First-principles data

1. NbWS2Se2 (space group P3m1, #156): PBE+D3(BJ) (remark: doubtful) density of states within about 0.4 eV of the Fermi level 0.384 states/eV per atom
2. rock-salt zinc oxide (space group Fm-3m, #225), O-site H, 25% H doping: HSE06+D3(BJ) (remark: doubtful) net spin moment of the cell 0.341 μB, largest spin moment on one atom 0.041 μB
3. 3R-MoSSe (space group R3m, #160), sheet, 3L: WC (remark: doubtful) work function 3.82 eV
4. CuSe2 (space group Pa-3): DFT (PBE) theoretical band gap 0.00 eV [experiment: band gap = 0 eV (a metal, no gap)]
5. CoPtSi2 (space group P21, #4), (001) facet, slab thickness = 9.6 Å: DFT (PBEsol) theoretical band gap 0.00 eV
6. bismuth chloride (BiCl3), sheet: LAK electron affinity 4.30 eV
7. GeSb2STe3 (space group R3m, #160), sheet, 1 layer thick: DFT (PBE) (remark: doubtful) ionization potential 4.92 eV
8. PdAuSn8 (space group C2), Bi substituting for Sn (site 1 of 2), 1 in 24: DFT (PBEsol) density of states within about 0.4 eV of the Fermi level 0.403 states/eV per atom
9. Sn2SiGe5 (space group P-42m, #111): DFT (r2SCAN) volume 25.3 Å³ per atom
10. Ge3C (space group R3m, #160), (11-20) facet, slab thickness = 5.5 Å: DFT (r2SCAN) theoretical band gap 0.00 eV
11. In5Ga3N8 (space group P-4, #81), neutral interstitial H atom, relative to the pure elements, supercell of 32 atoms: DFT (PBE) defect formation energy 0.97 eV
12. Pb3GeSn2 (space group P3m1, #156): PET-OMAD-S (machine-learned potential) volume 35.9 Å³ per atom
13. Co3Cu (space group Pm-3m, #221), (111) facet, slab thickness = 6.1 Å: PW91 theoretical band gap 0.00 eV
14. diamond cubic Si (space group Fd-3m), (111) surface, 6.3 Å film, hydrogen-capped: DFT-LDA surface energy relative to the bulk and H2 molecules 0.050 J/m²
15. ferroelectric LiNbO3 (space group R3c), (11-20) surface, 7.8 Å film: DFT (PBE) surface energy 1.03 J/m²
16. wurtzite MgTe (space group P63mc), (11-20) surface, 6.9 Å film: DFT (r2SCAN) electron affinity 2.83 eV
17. InGaAl2O6 (space group Cm): DFT-LDA energy of formation -2.71 eV per atom
18. CdHg2Zn3Se6 (space group Cm, #8), (010) facet, slab thickness = 12.7 Å: DFT (PBE) electron affinity 4.65 eV
19. Sr2PbO4-type cadmium stannate: DFT-LDA energy of formation -1.66 eV per atom
20. Cd5SSe2Te2 (space group R3m, #160): PET-MAD-S 1.6 (machine-learned potential) (remark: without LO-TO splitting) top optical phonon 270 cm⁻¹
21. Sn2Si2Ge3C (space group R3m): PET-OMAD-S (machine-learned potential) shear modulus (Hill average) 37.24 GPa, Young's modulus (Hill average) 95.62 GPa, elastic constant C11 126.2 GPa, elastic constant C12 47.51 GPa, elastic constant C13 41.18 GPa, elastic constant C33 153.1 GPa
22. NaLiCu2TiSe4 (space group P-42m): DFT (PBE) volume 24.1 Å³ per atom
23. ReSTe (space group I-4m2), neutral S-on-Re antisite, 24-atom cell: DFT-LDA (remark: doubtful) net spin moment of the cell 0.443 μB, largest spin moment on one atom 0.076 μB
24. fluorite-type cobalt disilicide: PET-OMat-S (machine-learned potential) volume 12.8 Å³ per atom [experiment: volume = 12.87 Å³/atom (diffraction)]
25. NbP (space group I41md), (110) surface, 8.2 Å film: DFT (PBEsol) work function 4.00 eV
26. CsKF2 (space group P4/mmm, #123): HSE06@PBE theoretical smallest direct gap 7.086 eV
27. cubic sodium selenoantimonate, (001) facet, slab thickness = 18.5 Å: r2SCAN+D4 electron affinity 4.50 eV
28. L10 NiFe (space group P4/mmm), (101) surface, 6.2 Å film: DFT (PBE) density of states within about 0.2 eV of the Fermi level 0.916 states/eV per atom, spin polarisation near the Fermi level -66.17 %, largest spin moment on one atom 2.784 μB
29. Ga2S2Se (space group Cc, #9), (010) facet, slab thickness = 13.1 Å: rev-vdW-DF2 ionization potential 6.10 eV
30. rutile TiO2 (space group P42/mnm): DFT (r2SCAN) energy of formation -3.32 eV per atom [experiment: formation enthalpy = -912 kJ/mol, or -3.15 eV/atom (rutile, 298 K)]
31. RhCo (space group R-3m, #166), (10-10) facet, slab thickness = 6.1 Å: DFT (r2SCAN) density of states within about 0.2 eV of the Fermi level 0.954 states/eV per atom, spin polarisation near the Fermi level -50.34 %, largest spin moment on one atom 2.247 μB
32. WHf3S5Se3 (space group Pm, #6): PBE+D3(BJ) density 7.267 g/cm³, mean distance to the nearest neighbour 2.526 Å, lattice constant a 6.033 Å, lattice constant b 3.447 Å, lattice constant c 12.27 Å, β of the conventional cell 91.29 °